Simulation summary

1. MnMo4 [R-3m]: DFT (LDA) (remark: not the ground state) magnetic moment per atom 0.00 μB/atom
2. TiRuFeAl [I-4m2]: DFT (PBEsol) magnetic moment per atom 0.19 μB/atom
3. Mn2OsSi [F-43m]: DFT (LDA) (remark: not the ground state; doubtful) magnetic moment per atom 0.50 μB/atom
4. Co2CrTe4 [P-42m]: r²SCAN+rVV10 (remark: not the ground state) magnetic moment per atom 0.79 μB/atom
5. MnRh [Pm-3m], +1.6% (110) biaxial strain: DFT (PBEsol) magnetic moment per atom 2.03 μB/atom
6. Cr2InGaO6 [Pm]: rev-vdW-DF2+U magnetic moment per atom 0.60 μB/atom
7. Nb2Fe3Co [R-3m]: HSE03 magnetic moment per atom 1.79 μB/atom
8. Mn2CoGa [F-43m], +3.6% (001) biaxial strain, out-of-plane dimension fixed: DFT (LDA) (remark: doubtful) magnetic moment per atom 0.51 μB/atom; vs measured: unstrained Mn2CoGa (F-43m): saturation moment per atom 0.505 μB (polycrystal, SQUID magnetometry at 5 K in 5 T)
9. Sn2CrMoS8 [P3m1]: DFT (r2SCAN) (remark: not the ground state) magnetic moment per atom 0.17 μB/atom
10. Cs2VF4 [I4/mmm]: DFT (r2SCAN) magnetic moment per atom 0.00 μB/atom
11. EuCo2Ge2 [I4/mmm]: WC magnetic moment per atom 1.37 μB/atom
12. ZrCo2Sn [I4/mmm]: HISS magnetic moment per atom 0.61 μB/atom; vs measured: ZrCo2Sn (Heusler, Fm-3m): saturation moment per atom 0.453 μB
13. NiWO4 [P2/c]: DFT (LDA) (remark: not the ground state) magnetic moment per atom 0.33 μB/atom
14. PtNi5 [P4/mmm]: DFT (r2SCAN) magnetic moment per atom 0.68 μB/atom
15. Mo3S4Se2 [P3m1], at the lattice parameters of Zr3S4Se2: DFT (LDA) magnetic moment per atom 0.00 μB/atom
16. CrIr2 [C2/m]: DFT (LDA) magnetic moment per atom 0.00 μB/atom
17. DyIrSi3 [I4mm]: DFT (r2SCAN) (remark: doubtful: the cells may be in different spin or electronic states, so their differences needn't come from the stated change) magnetic moment per atom 0.92 μB/atom
18. B2 MnPd [Pm-3m], -2% (110) biaxial strain: PBEsol+SOC (remark: not the ground state) magnetic moment per atom 2.20 μB/atom
19. Mg2Sc2MoWO8 [C2/m], uniaxial strain ∥ [010]: -0.75%: DFT (r2SCAN) (remark: not the ground state) magnetic moment per atom 0.00 μB/atom
20. YTiAu2Ge2 [P3m1]: DFT (PBEsol) magnetic moment per atom 0.16 μB/atom
21. CaLaPrZn [I4/mmm]: DFT (PBEsol) magnetic moment per atom 0.70 μB/atom
22. NaIrF6 [R-3], uniaxial strain ∥ [1-100]: +3%: optB88-vdW magnetic moment per atom 0.25 μB/atom
23. Mn3Pb [P4mm], on the lattice of Mn3Sn: DFT (PBEsol) magnetic moment per atom 0.00 μB/atom
24. Ba2IrBiO6 [P-1]: DFT (PBEsol) magnetic moment per atom 0.20 μB/atom
25. K2MnCl5Br [I4mm]: SCAN+rVV10 magnetic moment per atom 0.33 μB/atom
26. HfFe5 [F-43m], at 2.5 GPa: DFT (LDA) magnetic moment per atom 1.42 μB/atom
27. Heusler FeCo2Sn: TM magnetic moment per atom 1.47 μB/atom; vs measured: FeCo2Sn (Fm-3m): saturation moment per atom 1.295 μB (film, 5 K, magnetometry)
28. Ni3AgN [Pm-3m], -3% (001) biaxial strain: r²SCAN+rVV10 magnetic moment per atom 0.22 μB/atom
29. 2H-vanadium diselenide: rVV10 magnetic moment per atom 0.31 μB/atom
30. FeNi4 [I4/m]: DFT (PBEsol) magnetic moment per atom 1.03 μB/atom; vs measured: Fe0.2Ni0.8 (alloy, Fm-3m): saturation moment per atom 1.06 μB (magnetization below 5 K)
31. FeGa [Cmcm]: r²SCAN+rVV10 (remark: not the ground state) magnetic moment per atom 1.16 μB/atom
32. Fe2Ni3Ag [P4/mmm]: MS-PBEl magnetic moment per atom 1.25 μB/atom